{"compound": "α-SnS", "lab value": "band gap 1.01 eV (powder, diffuse reflectance spectroscopy)", "method": "WC", "calculated band gap [eV]": 0.87}
{"compound": "Ga4AlP5 (gallium aluminum phosphide)", "space_group": "Imm2", "method": "PBE0@PBE", "calculated band gap [eV]": 2.92}
{"compound": "tetragonal PtS", "system": "(101) surface, film thickness 12.2 Å", "lab value": "bulk PtS (P42/mmc): optical gap 0.8 eV (298 K)", "method": "PBE0@PBE", "calculated band gap [eV]": 2.12}
{"compound": "O3 Si1 Zn1", "space_group": "R32", "method": "DFT (PBE)", "calculated band gap [eV]": 2.96}
{"compound": "Mo3WSi8 (molybdenum tungsten silicide)", "space_group": "Immm", "system": "(010) surface, film thickness 3.9 Å", "method": "DFT (r2SCAN)", "calculated band gap [eV]": 0.00}
{"compound": "KLi2PS4", "space_group": "I-42m", "method": "HSE06@PBE", "calculated band gap [eV]": 3.57}
{"compound": "Ge1 Mg4 N8 Si2 Sn1", "space_group": "P1", "method": "PBE0", "calculated band gap [eV]": 4.91}
{"compound": "BaSrTi2O6", "space_group": "Amm2", "lab value": "Ba0.5Sr0.5TiO3 (alloy, Pm-3m): optical gap 3.2 eV (film, spin-coated at 8000 rpm on Si(100), annealed 850 C, reflectance Tauc plot)", "method": "hybrid DFT (HSE06)", "calculated band gap [eV]": 3.28}
{"compound": "CsI3 (cesium iodide)", "space_group": "Pnma", "system": "(001) surface, film thickness 15.7 Å", "lab value": "bulk CsI3 (Pnma): band gap 1.79 eV (single crystal)", "method": "HSE06@PBE", "calculated band gap [eV]": 2.77}
{"compound": "Mo1 Se1 Te1", "space_group": "P63mc", "method": "PBE0", "calculated band gap [eV]": 1.75}
{"compound": "beta-tridymite SiO2", "lab value": "SiO2 (phase not stated): band gap 9.0 eV (300 K)", "method": "HSE06@PBE", "calculated band gap [eV]": 7.08}
{"compound": "Ge1 Se2 Sn1", "space_group": "P21/m", "system": "2D sheet, 3 ML", "method": "HSE06@PBE", "remark": "doubtful: the step to a band edge, which was taken from another method's bands, may not hold here", "calculated band gap [eV]": 1.26}